First-principles data

Calculations on stannous sulfate [Pnma, #62] with r2SCAN+rVV10 yield an average volume per atom of 14 Å³/atom. Experimentally, it has a volume of 13.87 Å³/atom (diffraction).

Calculations on Sc₁₅GdO₂₄ [R3̄, #148] with r2SCAN meta-GGA yield an average volume per atom of 12 Å³/atom.

Calculations on MnC₂H₃PO₆·2H₂O [P2₁/c, #14] with r2SCAN+U+rVV10 yield an average volume per atom of 9 Å³/atom. In the lab, it shows a volume of 8.90 Å³/atom (130 K, diffraction).

Calculations on Bi₂Hf₃N₂ [R3̄m, #166] with r2SCAN meta-GGA yield an average volume per atom of 19 Å³/atom.

With HSE06 hybrid DFT, we obtain for Al₂YbO₄ [P2₁, #4] an average volume per atom of 13 Å³/atom.

Calculations on SbO₅P [C2/c, #15] with r2SCAN+rVV10 yield an average volume per atom of 12 Å³/atom. Measurements on SbO5P (C2/c) find a volume of 12.35 Å³/atom (diffraction).

Calculations on CsSrSb [Pnma] with HSE06+D3 yield an average volume per atom of 41 Å³/atom.

With r2SCAN+rVV10, we obtain for ZnCd₄HgTe₂Se₄ [Cm, #8] an average volume per atom of 29 Å³/atom.